Simulation summary

| Crystal | Symmetry | Case | measured | Theory | Remark | Result |
|---|---|---|---|---|---|---|
| chalcopyrite copper gallium sulfide | - | Te_{Cu} center, 1-in-8 replacement | - | PBEsol | - | total spin magnetic moment of the cell 1 μ_B; largest local spin magnetic moment μ_spin 0.179 μ_B |
| Sr3Ca4Zn | P4/mmm | (110) surface, 11.0 Å film | - | LDA | - | electronic density of states near the Fermi level (within about 0.2 eV) 1.054 states/eV per atom |
| BiIn2Sr | - | (100)-cut slab, film thickness ~10 Å, plane indexed on the ordered lattice, Ga replacing the outermost In atoms | - | r²SCAN | - | electronic density of states near the Fermi level (within about 0.2 eV) 0.335 states/eV per atom |
| Pt4CoFe5 | Pmmm, #47 | (110)-oriented surface, t_film = 4.3 Å | - | PBEsol | - | magnetic moment 1.90 Bohr magnetons per atom |
| Cu5AgNi2 | Pmm2, #25 | - | - | r²SCAN | - | V/N 11.9 Å³ per atom |
| NiCo | P-6m2, #187 | - | NiCo (alloy, Fm-3m): ordered moment 1.8 μB (for Co, neutron diffuse scattering) | LDA | - | electronic density of states near the Fermi level (within about 0.2 eV) 1.058 states/eV per atom; average Fermi velocity 3.151 10⁵ m/s; spin polarization around the Fermi energy -69.90 %; largest local spin magnetic moment μ_spin 1.578 μ_B |
| VMgO3 | Cmcm, #63 | Sb_{Mg} center, dopant: Sb, 25% | - | r²SCAN | - | computed largest eigenvalue gap in the neighborhood of the Fermi level 1.259 eV; computed HOMO-LUMO gap 1.134 eV |
| C15 Co2Ta | - | Cr_{Ta} center, 1-in-8 replacement | - | BLYP | - | electronic density of states near the Fermi level (within about 0.4 eV) 1.495 states/eV per atom; spin polarization around the Fermi energy -6.40 %; total spin magnetic moment of the cell 6.112 μ_B; largest local spin magnetic moment μ_spin 2.442 μ_B |
| BiMnO4 | Cmmm, #65 | (010)-oriented surface, t_film = 10.1 Å | - | r²SCAN+rVV10 | doubtful: it includes the strain energy of another functional's geometry | specific surface energy 0.91 J m⁻² |
| MoVAs4 | Cm, #8 | - | - | HSE06 | - | electronic density of states near the Fermi level (within about 0.4 eV) 0.311 states/eV per atom |
| silicon diselenide (SiSe2) | I-42d, #122 | - | SiSe2 (Ibam): volume 28.28 Å³/atom (diffraction) | r²SCAN | - | V/N 26.4 Å³ per atom |
| Ra2TlTaO6 | Fm-3m | - | - | PET-MAD-S 1.6 (machine-learned potential) | - | VRH shear modulus G 69.47 GPa; Young's modulus E in the Hill approximation 174.5 GPa; C11 230.8 GPa; C12 63.45 GPa; C44 61.33 GPa; isotropic Poisson ratio (VRH) 0.256 |
| BiInO2 | P63/mmc, #194 | (10-10)-oriented surface, t_film = 14.5 Å | - | r²SCAN | - | ⟨d_NN⟩ 2.226 Å; film thickness measured between the outermost atomic centers 13.74 Å; separation of the closest pair of atoms 2.113 Å |
| CdCa2Sb2 | Pnma, #62 | (100)-oriented surface, t_film = 10.7 Å | - | PBEsol | - | computed lowest direct bandgap 0.682 eV |
| CdCsN3O6 | R3, #146 | - | - | optB86b-vdW | - | computed largest eigenvalue gap in the neighborhood of the Fermi level 2.474 eV; computed HOMO-LUMO gap 2.474 eV |
| ZrS2Br2 | C2/m, #12 | 2D form, layer count 3 | - | r²SCAN+D3(BJ) | - | VBM depth below vacuum 6.35 eV |
| Zn2HgMg2Te5 | Imm2, #44 | neutral Hg_{i} center, vs. pure elements, 30 atoms/cell | - | LDA | doubtful: it includes the strain energy of another functional's geometry | E_form 0.83 eV |
| InSiTe3 | P-31m | Ca substituting for In, 1 in 6 | - | optB88-vdW | doubtful: it includes the strain energy of another functional's geometry | substitution energy E_sub -2.25 eV |
| Nb5Si3 | Fmmm | Pd substituting for Si (9-fold site), 1 in 12 | - | LDA | doubtful: it includes the strain energy of another functional's geometry | substitution energy E_sub 1.95 eV |
| NiAu7 | Fm-3m | Ag substituting for Au (next to 10 Au and 2 Ni), 1 in 28 | - | HSE06 | - | substitution energy E_sub -0.09 eV |
| AlInCu2S2Se2 | C2, #5 | (100)-oriented surface, t_film = 11.0 Å | - | HSE06 | - | ⟨d_NN⟩ 2.339 Å; film thickness measured between the outermost atomic centers 11.19 Å; separation of the closest pair of atoms 2.209 Å |
| V3W3Mo2 | Immm | (100) surface, 4.6 Å film | - | r²SCAN+rVV10+SOC | - | electronic density of states near the Fermi level (within about 0.2 eV) 0.994 states/eV per atom |
| Cd5S2Se3 | Imm2 | (100) surface, 6.3 Å film | - | HSE06 | - | computed lowest direct bandgap 2.490 eV |
| TaLaGe | - | (100)-cut slab, film thickness ~8 Å, plane indexed on the ordered lattice, Ce replacing the outermost La atoms | - | PBEsol | - | WF 3.50 eV |
| Al3FeMn2 | P4/mmm, #123 | (101)-oriented surface, t_film = 8.1 Å | - | SevenNet-0 (machine-learned potential) | - | specific surface energy 1.96 J m⁻² |
| Al2GaN2P | P3m1, #156 | neutral V_{N} center (next to 1 Al and 3 Ga), 24 atoms/cell | - | r²SCAN-L | - | electronic density of states near the Fermi level (within about 0.4 eV) 0.162 states/eV per atom |
| WPd2 | I4/mmm | - | - | PET-MAD-S 1.6 (machine-learned potential) | - | VRH shear modulus G 75.53 GPa; Young's modulus E in the Hill approximation 201.2 GPa; C11 335.2 GPa; C12 92.20 GPa; C13 171.3 GPa; C33 258.0 GPa |
| TiAu5Zn4 | P4/mmm | - | - | PBEsol+DMFT | - | highest long-lived on-site d-electron moment in the paramagnetic (PM) phase 0.580 μ_B; largest instantaneous d-electron local moment 1.749 μ_B; quasiparticle mass enhancement 1.361 |
| Co3Zr2Si4 | Cmce, #64 | (110)-oriented surface, t_film = 4.8 Å | - | PBEsol | - | WF 4.51 eV |
| GaScN2 | Cm, #8 | (010)-oriented surface, t_film = 6.7 Å | - | HSE06 | - | specific surface energy 1.43 J m⁻² |
| D011 nickel trialuminide | - | As_{Al} center (3-fold site), 1-in-24 replacement | - | r²SCAN | - | cell length a 6.553 Å; b-axis length 7.359 Å; c-axis lattice parameter 4.768 Å; mean dopant–neighbour distance over the 3 closest atoms 2.429 Å; lattice volume change on a per-atom basis 0.359 % |
| B19 RhMo | - | (001)-oriented surface, t_film = 4.8 Å | - | PBEsol | - | WF 5.22 eV |